PBEsol+U predicts that tetragonal potassium ferrite in I-42d, #122 has a largest local magnetic moment (spin contribution) of 4.051 μ_B. Experiment gives KFeO2 (Pbca) an ordered moment of 3.91 μB (for Fe).
PBEsol gives a neutral As vacancy (VAs) (4-fold site) in monoclinic As<sub>2</sub>PdY in C2/m, #12 (periodic cell with 32 atoms) (remark: doubtful: it relaxed to a cell whose proportions differ from the given one's by over 8%) an average DOS within approximately ±0.4 eV of the Fermi level of 0.614 states/eV per atom.
r2SCAN+rVV10 predicts that the (10-10) trigonal BaLa<sub>2</sub>Se<sub>3</sub> surface in P-3m1, #164 (film thickness 15.0 Å) has a surface energy γ of 1.26 J/m^2.
PBEsol gives CSi3 in P-4m2 a cell volume per atom of 14.6 Å³ per atom.
r²SCAN gives Ir-site Au (AuIr) in monoclinic CuIr<sub>2</sub>Mg<sub>3</sub> in C2/m, #12 (1 out of 8) an a of 4.354 Å, a b-axis length of 13.11 Å, a lattice parameter c of 3.148 Å, an average nearest-neighbor distance at the 14-coordinate dopant site of 2.899 Å and a change in cell volume per atom of 1.469 %.
r²SCAN predicts that Ti-site Hf (HfTi) in cubic titanium trifluoride in Pm-3m, #221 (1 out of 8) (remark: doubtful) has a ΔE<sub>sub</sub> of -0.54 eV.
PBEsol predicts that Ti substituting for In in In2Ga2P3As in Amm2 (1 in 8) has a ΔE<sub>sub</sub> of 0.07 eV.
vdW-DF2 gives a neutral Zn vacancy (VZn) (8-fold site) in tetragonal CuMg<sub>5</sub>Zn<sub>4</sub> in P4/mmm, #123 (periodic cell with 40 atoms) an average DOS within approximately ±0.4 eV of the Fermi level of 0.317 states/eV per atom.
PBEsol gives Ca substituting for La in La2Ru2CGe2 in C2/m (1 in 8) a ΔE<sub>sub</sub> of 0.65 eV.
PBEsol gives Se-site S (SSe) in tetragonal AgCuIn<sub>2</sub>Se<sub>4</sub> in I-42m, #121 (1 out of 16) a computed ε(lowest unoccupied) − ε(highest occupied) of 0.000 eV.
LDA gives a neutral Ru vacancy (VRu) in hexagonal PRuY in P-62m, #189 (27-atom supercell, referenced to the pure elements) (remark: doubtful: it includes the strain energy of another functional's geometry) an energy of formation of 1.11 eV.
MACE-MPA-0 (machine-learned potential) gives Ga-site Cu (CuGa) in tetragonal Au<sub>4</sub>GaGe<sub>3</sub>La<sub>2</sub> in P-4m2, #115 (1 out of 4) a ΔE<sub>sub</sub> of 0.64 eV.
LDA predicts that the (11-20) hexagonal B<sub>4</sub>CaSc surface in P6/mmm, #191 (film thickness 4.8 Å) has a computed band gap of 0.00 eV.
r²SCAN predicts that Ti-site Co (CoTi) in rhombohedral F<sub>6</sub>GaTi in R-3, #148 (1 out of 4) (remark: doubtful: the run may have ended in a false, metastable or unconverged electronic or spin state) has a ΔE<sub>sub</sub> of 3.58 eV.
PBEsol predicts that Ge substituting for Ir in B2 IrAl in Pm-3m (1 in 16) has a ΔE<sub>sub</sub> of 3.11 eV.
SevenNet-l3i5 (machine-learned potential) predicts that trigonal O<sub>4</sub>TiZr<sub>7</sub> in P3m1, #156 (remark: doubtful: it relaxed to a cell whose proportions differ from the given one's by over 8%) has a compression modulus of 174 GPa.
OFR2 predicts that Rb substituting for Fr in Fr2MoAgBr6 in Fm-3m (1 in 8) has a computed widest gap in the density of states around E<sub>F</sub> of 0.799 eV and a computed ε(lowest unoccupied) − ε(highest occupied) of 0.799 eV.
optPBE-vdW predicts that Pb substituting for Bi (next to 3 Bi and 3 Se) in SnBiSe in P3m1 (1 in 8) (remark: doubtful: it includes the strain energy of another functional's geometry) has a ΔE<sub>sub</sub> of 0.24 eV.
HSE06 gives neutral interstitial Ba (Ba<sub>i</sub>) in cubic Ba<sub>2</sub>O<sub>6</sub>ScZr in Fm-3m, #225 (periodic cell with 30 atoms) an average DOS within approximately ±0.4 eV of the Fermi level of 0.446 states/eV per atom.
PET-OMAD-S (machine-learned potential) gives monoclinic C<sub>3</sub>Nb<sub>2</sub>Zr<sub>2</sub> in C2/m, #12 a cell volume per atom of 13.5 Å³ per atom.
r²SCAN predicts that a neutral Sn vacancy (VSn) in hexagonal Cu<sub>2</sub>SnZr in P6<sub>3</sub>/mmc, #194 (32-atom supercell, referenced to the pure elements) has an energy of formation of 2.19 eV.
HSE12 predicts that tetragonal uranium nitride chloride in P4/nmm, #129 has a largest local magnetic moment (spin contribution) of 1.582 μ_B.
optPBE-vdW predicts that the (0001) rhombohedral Mo<sub>4</sub>VW<sub>8</sub> surface in R-3m, #166 (film thickness 11.7 Å) has an average DOS within approximately ±0.2 eV of the Fermi level of 0.731 states/eV per atom.
PBEsol predicts that the (10-11) rhombohedral Fe<sub>2</sub>Ir<sub>3</sub> surface in R-3m, #166 (film thickness 6.9 Å) has an average DOS within approximately ±0.2 eV of the Fermi level of 1.264 states/eV per atom, a degree of spin polarisation around E<sub>F</sub> of -5.26 % and a largest local magnetic moment (spin contribution) of 2.741 μ_B.